Pd<sub>2</sub>Co<sub>3</sub>Ge<sub>2</sub>Si<sub>3</sub> [Cmmm, #65], at p = 2 GPa / PET-OMat-S (machine-learned potential) / volume per atom: 13.5 Å³ per atom
spinel Ni<sub>3</sub>O<sub>4</sub> / PBEsol / volume per atom: 9.2 Å³ per atom
GeSi<sub>6</sub> [R3m, #160], +2% biaxial strain parallel to (0001) / MACE-MPA-0 (machine-learned potential) / volume per atom: 21.4 Å³ per atom
Pt2SnSi [Pmc21] / PBEsol / volume per atom: 17.4 Å³ per atom
Mo<sub>2</sub>WTaN<sub>4</sub> [Pmm2, #25] / r2SCAN / volume per atom: 10.3 Å³ per atom
AgAu<sub>3</sub>Pd<sub>2</sub> [C2/m, #12] / SevenNet-l3i5 (machine-learned potential) / volume per atom: 17.2 Å³ per atom
ordered Sn<sub>0.1</sub>Si<sub>0.4</sub>Ge<sub>0.5</sub> [R3m, #160], uniaxially strained by -1.6% along [0001] / PET-OMAD-S (machine-learned potential) / volume per atom: 22.4 Å³ per atom
Cs<sub>6</sub>OCl<sub>4</sub> [R-3c, #167], +1% biaxial strain parallel to (0001) / PBE / volume per atom: 41.4 Å³ per atom [experimental value: unstrained Cs6OCl4 (R-3c): volume = 38.18 Å³/atom (diffraction)]